Simulation summary

[PBEsol] NbWCN in Pmm2, No. 25, biaxial ε∥ = -1.5%, (010) plane: longest center-to-vertex distance in the N coordination polyhedron = 2.211 Å, perpendicular strain ε⊥ along the (010) normal = 0.918 %
[r2SCAN] CsCl-type MgAu, biaxial ε∥ = +3%, (111) plane: V/N = 18 Å³ per atom [experimental value: unstrained MgAu (Pm-3m): volume = 17.48 Å³/atom (diffraction)]